Simulation summary

When TiO2 (P42/mnm) is measured, the volume is 10.40 Å³/atom (diffraction). SevenNet-l3i5 (machine-learned potential) predicts that rutile titanium dioxide has a volume of 10.7 Å³/atom.
LDA predicts that Si substituting for As in wurtzite InAs (space group P63mc) (12.5% Si) has a calculated gap between filled and empty levels of 0.000 eV.
r2SCAN predicts that the point defect Si_{Ge} (site 1 of 3) in La2Ni3AlGe4 (space group C222) (1 in 12) has a density of states within about 0.4 eV of the Fermi level of 0.401 states/eV per atom.
r2SCAN+rVV10 gives TaSn3Te6Se2 (space group Pm) an extinction coefficient at 589 nm of 1.615, a refractive index at 193 nm of 1.155 and an extinction coefficient at 193 nm of 2.265.
PBEsol predicts that Cd substituting for Mg (site 2 of 3) in CaMg5Pt6 (space group Cmmm) (1 in 15) has a substitution energy of 0.71 eV.
optB88-vdW gives a (010)-oriented slab of AgIn5 (about 13 Å thick, with Pb for the outermost In) a work function of 3.75 eV.
PET-OMat-S (machine-learned potential) predicts that Co2AlSiGe2 (space group P-4m2) has an energy of mixing from CoSiGe and CoAlGe in the P4/nmm structure of -8.888 meV/atom.
HSE06 gives a neutral H interstitial in Ba2AuP (space group R-3m) (28-atom cell) (remark: doubtful) a net spin moment of the cell of 0.250 μB and a largest spin moment on one atom of 0.002 μB.
PBEsol gives the neutral point defect Vac_{Co} (site 2 of 3) in La2Co3RuGe4 (space group P-4m2) (30-atom cell, from the pure elements) a formation energy of 0.78 eV.
revTPSS predicts that the neutral point defect Vac_{Al} (10-fold site) in BaFe2Al9 (space group P6/mmm) (24-atom cell, from the pure elements) (remark: doubtful: it includes the strain energy of another functional's geometry) has a formation energy of 2.30 eV.
MACE-MPA-0 (machine-learned potential) gives Rh3Ni7 (space group C2/m) (remark: without LO-TO splitting) a highest zone-center phonon of 231 cm-1.
PBEsol predicts that the (001) facet of HfNb6Mo2 (space group C2/m) (9.3 Å film) has a surface energy of 2.58 J/m2.
PBEsol+DMFT gives half-Heusler ZrPdGe a calculated band gap of 0.55 eV.
HSEsol predicts that the neutral point defect Vac_{As} in YNi4As2 (space group P42/mnm) (28-atom cell) has a density of states within about 0.4 eV of the Fermi level of 0.496 states/eV per atom.
r2SCAN+SOC predicts that a vanadium atom occupying an In lattice site in L12 Pt3In (1 in 8) has a substitution energy of -0.68 eV.
HSE06 gives Ir substituting for Mg in Mg2SiO4 (space group Fd-3m) (1 in 8) (remark: doubtful: it includes the strain energy of another functional's geometry) a substitution energy of 7.14 eV.
HSE06 gives a neutral Cu-on-Ta antisite in TaCuGe2 (space group P4/nmm) (32-atom cell) a density of states within about 0.4 eV of the Fermi level of 0.193 states/eV per atom.
r2SCAN+rVV10 predicts that the (100) surface of TiIr2 (space group Cmmm) (7.7 Å film) has a density of states within about 0.2 eV of the Fermi level of 0.829 states/eV per atom.
PBEsol gives the neutral point defect Vac_{As} in Zr3Ni4Sb2As2 (space group Fmm2) (33-atom cell, from the pure elements) a formation energy of 5.04 eV.
rVV10 predicts that a 2D form of NbMo2S2Se4 (space group Cm) (1 layer) has a cleavage energy of 0.50 J/m2.
MACE-MPA-0 (machine-learned potential) predicts that Ir2YO6 (space group P-31m) has a volume of 12.7 Å³/atom.
HISS predicts that the (001) facet of ScFe4Si2 (space group P42/mnm) (3.7 Å film) (remark: doubtful) has an electron affinity of 4.24 eV.
r2SCAN gives the (010) facet of LaCo2Zn5 (space group Immm) (7.2 Å film) (remark: doubtful) a density of states within about 0.2 eV of the Fermi level of 0.571 states/eV per atom.
LDA predicts that the (11-20) facet of Ni2AgCuIn2 (space group P3m1) (8.7 Å film) has a surface energy of 1.38 J/m2.